Calculated properties

| compound | space group | system | theory | remark | result | measured |
|---|---|---|---|---|---|---|
| ZnHg2STe2 | #156 | - | DFT (PBE) | - | lowest optical-branch frequency at the BZ center (negative for an imaginary mode) 19.20 cm^-1 | - |
| YScN2 | #156 | - | WC | - | hole conductivity effective mass (directional harmonic mean) 0.437 m_e | - |
| cubic titanium disulfide | - | +1.5% biaxial strain in the (001) plane | GFN1-xTB (tight binding) | - | cell volume per atom 19.1 Å³/atom | unstrained TiS2 (C2/m): volume = 39.12 Å³/atom (diffraction) |
| Pd4Se | #114 | +1% biaxial strain in the (001) plane, other dimensions held | DFT (r2SCAN) | - | mean NN distance 2.490 Å; minimum distance from Pd to its nearest neighbors 2.490 Å; maximum first-shell Pd–neighbour separation r_max 3.179 Å | - |
| HfSiC2 | #186 | - | PET-OMat-S+D3(BJ) (machine-learned potential) | - | VRH shear modulus G 51.67 GPa; Young's modulus E in the Hill approximation 140.5 GPa; elastic modulus C11 272.8 GPa; elastic modulus C12 113.0 GPa; elastic modulus C13 94.78 GPa; elastic modulus C33 360.1 GPa | - |
| Mo2SSe3 | #164 | - | r2SCAN+D3(BJ) | - | cell volume per atom 19.8 Å³/atom | - |
| rutile tin dioxide | - | - | DFT (PBE) | - | density 6.632 g/cm3; mean NN distance 2.089 Å; a-axis length 4.828 Å; c-axis lattice parameter 3.238 Å; average of the 6 shortest interatomic distances from the Sn site 2.091 Å | density = 6.85 g/cm³ (rutile), a = 4.737, c = 3.185 Å (tetragonal) |
| TiSiC2 | #156 | - | DFT-LDA | doubtful: it includes the strain energy of another functional's geometry | formation enthalpy -0.11 eV atom⁻¹ | - |